Calculations on tetragonal Ag2 Ca1 In1 S4 (space group I-42m) with hybrid DFT (HSE06) yield a density of states within about 0.2 eV of the Fermi level of 0.150 states/eV per atom, a shear modulus (Hill average) of 14.70 GPa, a Young's modulus (Hill average) of 40.40 GPa, an elastic constant C11 of 114.6 GPa, an elastic constant C12 of 59.30 GPa and an elastic constant C13 of 19.78 GPa. Calculations on tetragonal Ba1 Cu1 La1 O4 (space group I4mm) (under biaxial strain of +1% in the (001) plane) with DFT (PBEsol) (remark: without LO-TO splitting) yield a highest zone-center phonon frequency of 539 cm⁻¹. With DFT (PBEsol), we obtain for orthorhombic Al2 Ga1 Sb3 (space group Cmc2_1) a volume of 28.9 Å³ per atom. Calculations on Cu3Sn4 (space group C2/m) (+2.25% shear strain between [100] and [010]) with DFT (r2SCAN) yield a mean distance to the nearest neighbour of 2.663 Å, a shortest distance from Cu to its first shell of neighbours of 2.647 Å and a longest distance from Cu to its first shell of neighbours of 2.847 Å. Calculations on MnRh2Ti (space group Fm-3m) with DFT (r2SCAN) yield a calculated band gap of 0.00 eV. With DFT (PBEsol), we obtain for Pb4GeSn3 (space group Cmm2) (+3.6% uniaxial strain along [001], other dimensions held) (remark: without LO-TO splitting) a highest zone-center phonon frequency of 178 cm⁻¹. Calculations on wurtzite GaN (space group P63mc) with Stillinger-Weber (force field) (remark: without LO-TO splitting) yield a highest zone-center phonon frequency of 867 cm⁻¹. In experiments on it, the highest zone-centre phonon is 692 cm⁻¹ (300 K, inelastic x-ray scattering). Calculations on monoclinic ordered Ti2Mo0.5W0.5Al3 (space group C2/m) with hybrid DFT (HSE06) yield a density of states within about 0.4 eV of the Fermi level of 0.482 states/eV per atom, a shear modulus (Hill average) of 70.13 GPa, a Young's modulus (Hill average) of 180.9 GPa, a Poisson's ratio (Hill average) of 0.290, a longitudinal speed of sound in a polycrystal of 6.482 km/s and a transverse speed of sound in a polycrystal of 3.528 km/s. With r²SCAN50, we obtain for InGa2Al3Sb6 (space group P3m1) (+1% biaxial strain in the (11-20) plane) a calculated band gap of 2.69 eV. With PET-OMat-S (machine-learned potential), we obtain for tetragonal Co2 P2 Y1 (space group I4/mmm) a lowest optical phonon at the zone centre (negative if imaginary) of 167.8 cm⁻¹. With rVV10, we obtain for monoclinic In1 Se1 (space group C2/m) (-4.5% [001] uniaxial strain, lateral dimensions fixed) (remark: doubtful: it relaxed to a cell whose proportions differ from the given one's by over 8%) an energy relative to the unstrained cell of 5.506 meV/atom and a uniaxial stress, positive in tension of -1.474 GPa. Calculations on trigonal ordered In1.5Ga0.5Sb (space group P-3m1) with rSCAN yield a volume of 26.1 Å³ per atom. With hybrid DFT (HSE06), we obtain for tetragonal Ag2 Ba1 Mg1 Sr2 (space group I4mm) a volume of 34.6 Å³ per atom. With hybrid DFT (HSE06), we obtain for CsIO3 (space group R3m) (on the lattice of RbIO3) (remark: doubtful: two programs disagree under PBEsol) a mean distance to the nearest neighbour of 2.066 Å. With CHGNet 0.3.0 (machine-learned potential), we obtain for BaPt2Zn2 (space group I4/mmm) (at 3 GPa) a lowest optical phonon at the zone centre (negative if imaginary) of 32.45 cm⁻¹. With rVV10, we obtain for NaVOBr3Cl (space group P1) a shear modulus (Hill average) of 11.16 GPa, a Young's modulus (Hill average) of 27.10 GPa, a Poisson's ratio (Hill average) of 0.214, a longitudinal speed of sound in a polycrystal of 2.906 km/s and a transverse speed of sound in a polycrystal of 1.753 km/s. Calculations on In2GaAsSb2 (space group P3m1) (-1.5% biaxial strain in the (0001) plane) with SG4 (remark: without LO-TO splitting) yield a highest zone-center phonon frequency of 219 cm⁻¹. With HISS, we obtain for MgHg2ZnSeTe3 (space group Cm) a volume of 31.0 Å³ per atom. With PET-MAD-S 1.6 (machine-learned potential), we obtain for trigonal ordered In0.25Ga0.625Al0.125As (space group P3m1) a bulk modulus of 62 GPa. Calculations on tetragonal At1 H2 Na3 (space group I4/mmm) with PET-MAD-S 1.6+D3(BJ) (machine-learned potential) yield a formation energy of -0.63 eV per atom. Calculations on KNaCu2Te2 (space group P-3m1) with DFT (PBEsol) (remark: doubtful) yield a mean electronic relative permittivity of 9.056, a mean lattice thermal conductivity at 300 K of 2.327 W/(m K), a lattice thermal conductivity across the c axis at 300 K of 3.170 W/(m K), a lattice thermal conductivity along the c axis at 300 K of 0.642 W/(m K), a mean lattice thermal conductivity at 300 K with a single isotope of each element of 2.351 W/(m K) and a long-wavelength refractive index (mean over directions) of 3.009. Calculations on trigonal Au2 Mg1 Y1 Zn2 (space group P-3m1) with PET-OMat-S (machine-learned potential) (remark: without LO-TO splitting) yield a highest zone-center phonon frequency of 232 cm⁻¹. Calculations on trigonal Cd3 Mg3 Se5 Te1 (space group P3m1) with DFT (r2SCAN) yield a mean electron effective mass of 0.16 electron masses. With optPBE-vdW, we obtain for cubic Ag1 Mg2 Y1 (space group F-43m) (remark: without LO-TO splitting) a highest zone-center phonon frequency of 238 cm⁻¹.